DFT results

α-ZrSi [Pnma] / PBEsol, at 300 K with vibrations / PBEsol volume at 300 K including vibrational effects 17.43 Å^3/atom; vs experiment: volume 17.41 Å³/atom (diffraction)
Cu₂P [#225] / PBEsol, at 300 K with vibrations / PBEsol volume at 300 K including vibrational effects 13.41 Å^3/atom
TiTc₂Al [#225] / PBEsol, at 300 K with vibrations / PBEsol volume at 300 K including vibrational effects 14.27 Å^3/atom
LaB₂C₄ [#9] / PBEsol, at 300 K with vibrations / PBEsol volume at 300 K including vibrational effects 11.94 Å^3/atom
Zr₂CN [#123] / PBEsol, at 300 K with vibrations / PBEsol volume at 300 K including vibrational effects 12.36 Å^3/atom
Zr₅BeSn₃ [#193] / PBEsol, at 300 K with vibrations / PBEsol volume at 300 K including vibrational effects 20.35 Å^3/atom
Ir₃Zn₂Ge [#164] / PBEsol, at 300 K with vibrations / PBEsol volume at 300 K including vibrational effects 13.64 Å^3/atom
MoZn9 [R-3m] / PBEsol, at 300 K with vibrations / PBEsol volume at 300 K including vibrational effects 14.30 Å^3/atom
Ru₂NbAl [#225] / PBEsol, at 300 K with vibrations / PBEsol volume at 300 K including vibrational effects 14.46 Å^3/atom; vs experiment: volume 14.43 Å³/atom (diffraction)
Zr₅Ir₃N [#193] / PBEsol, at 300 K with vibrations / PBEsol volume at 300 K including vibrational effects 16.87 Å^3/atom
La₇Sn₂Sb₅ [#139] / PBEsol, at 300 K with vibrations / PBEsol volume at 300 K including vibrational effects 33.90 Å^3/atom
Ac₄Sn₃ [#220] / PBEsol, at 300 K with vibrations / PBEsol volume at 300 K including vibrational effects 36.61 Å^3/atom
ThRu₂SiC [#63] / PBEsol, at 300 K with vibrations / PBEsol volume at 300 K including vibrational effects 15.58 Å^3/atom
rock salt nickel monohydride / PBEsol, at 300 K with vibrations / PBEsol volume at 300 K including vibrational effects 6.39 Å^3/atom
Ti₃Mo₂Si₃B [#193] / PBEsol, at 300 K with vibrations / PBEsol volume at 300 K including vibrational effects 13.53 Å^3/atom
Li2BiSe2Br [R3m] / PBEsol, at 300 K with vibrations / PBEsol volume at 300 K including vibrational effects 25.24 Å^3/atom